DFT results

Task: estimate the PET-MAD-S 1.6 (machine-learned potential) result for PbSi$_9$ in R3m (at 6 GPa).
Answer: atomic volume 20.4 Å³ per atom

Task: estimate the GFN1-xTB (tight binding) result for ordered Ge$_{0.9}$Si$_{0.1}$ in R3m (+3% biaxial strain in the (10-10) plane).
Answer: theoretical band gap E$_g$ 0.00 eV

Task: estimate the revPBE result for MoWO$_5$ in I4mm (remark: doubtful: it includes the strain energy of another functional's geometry).
Answer: formation energy from the elements -1.87 eV atom⁻¹

Task: estimate the DFT-r2SCAN result for CsIn$_2$FeF$_{10}$ in Pmma.
Answer: magnetic moment per atom 0.00 μ_B/atom

Q: What does DFT-PBEsol give for ordered Ga$_{0.75}$Al$_{0.25}$P in Amm2 (+0.75% biaxial strain in the (001) plane)?
A: The lowest zone-center optical phonon frequency (negative if imaginary) is 73.63 cm⁻¹, the relative permittivity ε$_r$ (electronic contribution, averaged over directions) is 10.10 and the n$_∞$ (orientational average) is 3.178.

Q: What does PET-MAD-S 1.6 (machine-learned potential) give for 4H-SiC in P63mc (started as P63mc (form 1)) (remark: doubtful: it includes the strain energy of another functional's geometry)?
A: The formation energy from the elements is -0.34 eV atom⁻¹.
In the lab, it shows a formation enthalpy of -66.6 kJ/mol, or -0.345 eV/atom (4H).

Q: What does DFT-PBE give for TiWCoAl5 in P4/mmm?
A: The ρ$_{calc}$ is 6.001 g/cm3, the mean distance to the closest neighbouring atom is 2.655 Å, the lattice parameter along the a axis is 3.755 Å, the c-axis lattice parameter is 8.350 Å and the mean bond length between the W site and its 12 nearest neighbours is 2.789 Å.

Task: estimate the DFT-PBE result for InGaPAs in P-4m2 (remark: without LO-TO splitting).
Answer: highest optical phonon frequency at Γ 330 cm⁻¹

Q: What does DFT-PBEsol give for normal spinel Mg$_2$SnO$_4$ (at 2.5 GPa)?
A: The static k value is 9.6.
When Mg2SnO4 (alloy, Fd-3m) at ambient pressure is measured, the static permittivity is 7.6 (microwave cavity).

Task: estimate the PBEsol+SOC result for TiGe in F-43m.
Answer: atomic volume 24.0 Å³ per atom

Task: estimate the DFT-PBE result for Hf$_3$Ti$_4$N$_7$ in R-3m (at 4 GPa).
Answer: volumetric change -1.447 %

Q: What does DFT-PBEsol give for ordered AlAs$_{0.25}$Sb$_{0.75}$ in I-42m (+2.4% biaxial strain in the (001) plane, other dimensions held)?
A: The hole effective mass (harmonic mean over directions) is 0.152 m₀, the elastic strain energy is 12.01 meV/atom and the avg. in-plane stress (+ = tension) is 2.802 GPa.